monoclinic NaTiO(AsO4) [#14] by r2SCAN+rVV10 -> K0 91 GPa
monoclinic ZrTa3C4(31-1) surface [#12] by r2SCAN meta-GGA -> specific surface energy 1.72 J/m2
monoclinic Pr15SbI16O80 [#5] by a fit to the RPA's screening (on r2SCAN's bands) -> screening parameter μ 1.31 Å⁻¹
orthorhombic Sc3CoC4 [#71] by r2SCAN meta-GGA (remark: the magnetic order is undecided) -> maximum magnetic moment on an individual atom 0.60 μ_B, magnetization 0.00 T, absolute value of the spin polarization at EF 0.00 %, lowest energy among non-FM spin configurations, referenced to FM -7 meV per magnetic atom
monoclinic CuMg9O10 [#12] by r2SCAN+U+rVV10 -> magnetic moment per atom 0.00 μB/atom
monoclinic HfTi5N5(010) surface [#12] by the study of adsorption in HSE06 (starting from r2SCAN's structures) -> H adsorption energy (HSE06) -0.61 eV, HSE06 adsorption energy of OH -1.35 eV, atomic hydrogen adsorption energy minus OH adsorption energy with the HSE06 hybrid functional 0.74 eV
monoclinic ZnBe2S3(33-1) surface [#9] by r2SCAN meta-GGA -> specific surface energy 0.63 J/m2
monoclinic Cd3Se2S [#9] by r2SCAN+rVV10 -> volumetric mass density 5.36 g/cc, energy relative to the most stable decomposition products 3 meV atom⁻¹, cohesive energy 2.82 eV/atom
ScZrSb [I4/mmm], (001) surface by r2SCAN meta-GGA -> specific surface energy 0.86 J/m2
monoclinic NiGa15Bi8P8 [#5] by r2SCAN+rVV10 -> maximum magnetic moment on an individual atom 0.64 μ_B, magnetization 0.00 T, absolute value of the spin polarization at EF 0.00 %, lowest energy among non-FM spin configurations, referenced to FM -27 meV per magnetic atom
Cu2SnSeS2 [Cmc21], (100) surface by r2SCAN meta-GGA -> VBM depth below vacuum 4.93 eV
hexagonal BaBe3O4(10-11) surface [#190] by r2SCAN meta-GGA -> specific surface energy 1.20 J/m2
tetragonal In4BiTe2(112) surface [#141] by r2SCAN+rVV10 -> specific surface energy 0.35 J/m2
orthorhombic ZnAs [#61] by G0W0@r2SCAN -> calculated Eg^QP (G₀W₀) 0.88 eV; vs measured: band gap = 0.9 eV (diffuse reflectance)
rhombohedral Th3Pd4 [#148] by r2SCAN+rVV10 -> V/N 22.4 Å³ per atom
orthorhombic K2NdBr5(011) surface [#62] by band alignment in G0W0 (on r2SCAN's bands) (remark: about 0.6 eV more on a face of like energy; 4f levels left out) -> ionisation potential of the most stable crystal face from one-shot GW 8.14 eV, electron affinity χ of the lowest-energy surface from G_0W_0 1.39 eV
monoclinic Ba(SCN)Cl [#11] by r2SCAN+U ΔSCF, scaled to measurement -> estimated position of the lowest-energy 4f–5d absorption of trivalent cerium 3.78 eV
K2ZnGeTe4 [I-42m] by r2SCAN meta-GGA -> magnetic moment per atom 0.00 μB/atom
rhombohedral PtAg6 [#166] by r2SCAN meta-GGA -> formation energy from the elements 0.02 eV/atom
CsCl-type TlI by r2SCAN+rVV10 -> magnetic moment per atom 0.00 μB/atom
cubic Sc2PdAg [#225] by r2SCAN meta-GGA -> modulus of rigidity (G) 33 GPa, E 89 GPa
tetragonal La2MnSb4 [#115] by r2SCAN+rVV10 -> formation energy from the elements -0.92 eV/atom
monoclinic RbSbS3 [#4] by r2SCAN+rVV10 -> magnetic moment per atom 0.00 μB/atom
tetragonal AgHg2InSe4 [#121] by HSE06 hybrid DFT -> calculated E_gap 0.34 eV
orthorhombic Zr2Ni2Pb(010) surface [#65], sites: 1 by RPA, on RPBE's structures -> adsorption energy ΔE_ads of Cl at the random-phase approximation (RPA) level -2.31 eV, RPA adsorption energy of OH -1.81 eV, adsorption energy difference (Cl minus OH) in the random phase approximation -0.50 eV
hexagonal SrSn3O4 [#190] by HSE06 hybrid DFT -> V/N 18.2 Å³ per atom
orthorhombic (SF3)(BF4) [#62] by HSE06 hybrid DFT -> calculated E_gap 7.58 eV
triclinic Cu(SCN)2 [#2] by r2SCAN+rVV10 -> formation energy from the elements 0.24 eV/atom
In2AlN3 [Cmc21], interstitial B by r2SCAN meta-GGA (remark: may include the filling of a band) -> binding energy of a single interstitial B atom -3.22 eV
tetragonal Mg11Cd4ZnTe16(110) surface [#121] by r2SCAN meta-GGA -> specific surface energy 0.34 J/m2
β-ZrNCl by HSE06 hybrid DFT -> calculated smallest direct band-gap energy Eg,dir 3.18 eV, calculated energy gap including spin-orbit interaction 2.73 eV; vs measured: smallest direct gap = 3.4 eV (at an unstated temperature, by optical absorption), band gap = 2.5 eV
orthorhombic NbCoB2(102) surface [#62] by r2SCAN meta-GGA -> workfunction 3.71 eV